crystal; symmetry; system; functional; V/N [Å³ per atom]; measured
TiIr; Cmmm; -0.75% biaxial strain in the (001) plane; MACE-MPA-0 (machine-learned potential); 15; unstrained TiIr (P4/mmm): volume 15.21 Å³/atom (diffraction)
perovskite strontium ferrate(IV); -; -; LDA; 11; -
HgZn4STe4; No. 160; -; HSE06; 28; -
rock-salt NaBr; Fm-3m; +1% uniaxial strain along [110]; r²SCAN; 26; unstrained NaBr (Fm-3m): volume 26.65 Å³/atom (305 K, diffraction)
Hf2TiSiC4; No. 156; -; PBEsol; 14; -
HfTiSe2Te2; No. 164; -; LDA; 23; -
HfCuIn; No. 71; -; PBEsol; 18; -
Ge3Si3C2; No. 8; -; HSE06; 15; -
PtNiSi; P3m1; -; HSEsol; 13; -
InGaB2N4; No. 121; -1.6% axial strain in the [001] direction; PBEsol; 9; -
Hf2V; No. 129; -; HSE06; 20; -
CsNaPdH2; No. 107; biaxial ε∥ = +1.5%, (001) plane; r²SCAN+D3(BJ)-ATM; 22; -
FrCs2I3Cl6; No. 12; -; PBEsol; 35; -
tetraarsenic triselenide (As4Se3); No. 166; pressurized to 4.5 GPa; HSE06+D3(BJ); 20; -
TiNbNi2Zn2; P-3m1; -; HSEsol+SOC; 13; -
Bi2Ge2O7; No. 12; pressurized to 12 GPa; r²SCAN+SOC; 12; -
GaB3N2Sb2; Imm2; -; rev-vdW-DF2; 17; -
In3BP3Sb; No. 38; -; PBEsol; 23; -
Zn2Al; No. 225; -; HSE06; 18; -
Y2MoO6; No. 121; -; r²SCAN; 14; Y2MoO6 (C2/c): volume 12.70 Å³/atom (diffraction)
zincblende SiGe; -; pressurized to 6 GPa; r²SCAN; 20; -
NbAg3Au; Cm; -; PBEsol; 17; -
Ta2NbSi; Ama2; -1% biaxial strain in the (010) plane; r²SCAN; 16; -
K2NaH2F; No. 8; biaxial ε∥ = +1.2%, (001) plane; r²SCAN; 19; -